Formula	System	Method	Volume [Å³/atom]	observed
beta-CuCl	+0.8% uniaxial strain along [1-100]	PBE	20.0	unstrained CuCl (P63mc): volume 21.25 Å³/atom (diffraction)